Computed values

[r2SCAN meta-GGA] ThOs2Si2 [I4/mmm]: lattice constant a = 4.225 Å, lattice constant c = 9.757 Å, density = 12.75 g/cm³, mean distance to the nearest neighbour = 2.569 Å, shortest distance from Th to its first shell of neighbours = 3.227 Å, longest distance from Th to its first shell of neighbours = 3.588 Å [observed: a = 4.19 Å]
[DFT (PBE)] ZrTiSi2 [Pmn2_1, No. 31], (001) in-plane biaxial strain of -2.4%: lattice constant a = 3.638 Å, lattice constant b = 6.609 Å, lattice constant c = 5.250 Å, density = 5.138 g/cm³, mean distance to the nearest neighbour = 2.509 Å, shortest distance from Zr to its first shell of neighbours = 2.683 Å
[DFT (PBE)] CaMn2PAs [P3m1, No. 156], under 2 GPa pressure: lattice constant a = 4.035 Å, lattice constant c = 6.778 Å, density = 4.445 g/cm³, mean distance to the nearest neighbour = 2.478 Å, change in volume = -3.392 %
[PBE+U] Li2Ni2MnO6 [C2, No. 5]: lattice constant a = 12.79 Å, lattice constant b = 2.921 Å, lattice constant c = 5.889 Å, β of the conventional cell = 105.8 °